1. GaAl2N3 in Cm, P atom occupying a N lattice site (P(N)) (site 1 of 6), 1 out of 18: DFT (PBE) a-axis lattice constant 11.73 Å, length of lattice vector b 3.199 Å, cell parameter along the c axis 7.585 Å, average distance from the dopant site to its 4 nearest neighbors 2.223 Å, relative change in volume per atom 4.127 %
2. SrMg2FeH8 in P-3m1: DFT (PBE) a-axis lattice constant 4.493 Å, cell parameter along the c axis 6.581 Å, density 2.889 g/cm³, mean nearest-neighbour (NN) spacing 1.776 Å, shortest interatomic contact 1.570 Å [experimental value: a = 4.517, c = 6.581 Å (powder X-ray diffraction)]
3. TiFe in Pm-3m, Ru atom occupying a Fe lattice site (Ru(Fe)), 1 out of 16: DFT (PBEsol) a-axis lattice constant 2.922 Å, average distance from the dopant site to its 8 nearest neighbors 2.564 Å, relative change in volume per atom 1.013 %
4. ScGeBiTe4 in R3m, Sb atom occupying a Sc lattice site (Sb(Sc)), 1 out of 4: r2SCAN+rVV10 a-axis lattice constant 4.261 Å, cell parameter along the c axis 41.73 Å, average distance from the dopant site to its 6 nearest neighbors 3.086 Å, relative change in volume per atom 1.876 %
5. YTaO4 in P2/c: DFT-LDA a-axis lattice constant 5.047 Å, length of lattice vector b 5.334 Å, cell parameter along the c axis 5.227 Å, density 7.929 g/cm³, mean nearest-neighbour (NN) spacing 1.956 Å, angle between the a and c axes of the conventional cell 96.44 degrees [experimental value: a = 5.108 Å (powder XRD, on the paper's own axes); YTaO4 (M' monoclinic, P2/c): density = 7.55 g/cm³ (lightly doped phosphor)]
6. ZrTiMoN3 in Pm: r2SCAN meta-GGA a-axis lattice constant 5.461 Å, length of lattice vector b 3.069 Å, cell parameter along the c axis 7.625 Å, density 7.200 g/cm³, mean nearest-neighbour (NN) spacing 2.107 Å, angle between the a and c axes of the conventional cell 90.78 degrees
7. InGa3O6 in R3: DFT (PBEsol) a-axis lattice constant 5.135 Å, cell parameter along the c axis 13.70 Å
8. InAlN2 in R-3m, Sn substituting for In, 14.3% Sn: r2SCAN meta-GGA a-axis lattice constant 3.086 Å, cell parameter along the c axis 15.38 Å, average distance from the dopant site to its 6 nearest neighbors 2.306 Å, relative change in volume per atom 1.287 %